Computed values

According to r2SCAN meta-GGA, W₂Pt [Fm-3m] has a formation enthalpy of 0.92 eV atom⁻¹.
According to DFT (PBEsol), AgCuMn₂Sb₂ [P-4m2] has an atomic volume of 17.6 Å^3/atom.
According to DFT-LDA, MoSn₂S₆ [C2/m] (-2.4% biaxial strain in the (001) plane) (remark: doubtful: the run may have ended in a false, metastable or unconverged electronic or spin state) has a DOS within ~0.2 eV of EF of 0.488 states/eV per atom, a spin polarization around the Fermi energy of 14.76 % and a maximum local spin moment of 0.337 Bohr magnetons.
At the WC level, ScZn₃C₂ [P6/mmm] shows an atomic volume of 12.1 Å^3/atom.
At the PBE+D3(BJ) level, HfSSe [P3m1] shows a frequency of the lowest Γ-point optical mode (negative values denote imaginary frequencies) of 108.2 cm⁻¹ and a mean high-frequency relative permittivity of 11.01. Experiment gives HfSSe (CdI2 type, P-3m1) an electronic permittivity of 9.8 (in the basal plane, 298 K, infrared reflectance).
According to MACE-MPA-0 (machine-learned potential), Zr₃Ti₂N₅ [C2/m] has a frequency of the lowest Γ-point optical mode (negative values denote imaginary frequencies) of 90.69 cm⁻¹.
At the DFT (PBE) level, Li2ScVRh4 [R-3m] shows an atomic volume of 14.0 Å^3/atom.
According to r2SCAN meta-GGA, Y₂Re₄SiGeC₂ [Amm2] (-3.6% biaxial strain in the (001) plane, other dimensions held) has an avg. in-plane stress (+ = tension) of -20.37 GPa.
At the DFT (PBEsol) level, wurtzite zinc sulfide (started as wurtzite) shows a G_Hill of 33.51 GPa, a polycrystalline Young's modulus (Hill) of 90.22 GPa, an elastic constant C11 of 140.8 GPa, an elastic constant C12 of 80.25 GPa and an elastic constant C13 of 66.16 GPa. In the lab, ZnS (P63mc) shows a shear modulus of 33.3 GPa (single crystal), a Young's modulus of 87.3 GPa (single crystal), a C11 of 122 GPa (single crystal, ultrasonic), a C12 of 66.3 GPa and a C13 of 50.9 GPa.
According to PBE0@PBE, InAlPAs [P3m1] (-1% biaxial strain in the (0001) plane) has a calculated Eg of 2.65 eV.
At the LDA+U level, Ba₂TiPbO₆ [Amm2] (+3% biaxial strain in the (001) plane, other dimensions held) shows an orientationally averaged effective hole mass (harmonic average) of 1.214 m_0, an energy difference ΔE with respect to the unstrained lattice of 24.02 meV/atom and an avg. in-plane stress (+ = tension) of 8.498 GPa.
According to PBE+U, CdNi2F8 [I422] has an atomic volume of 13.2 Å^3/atom.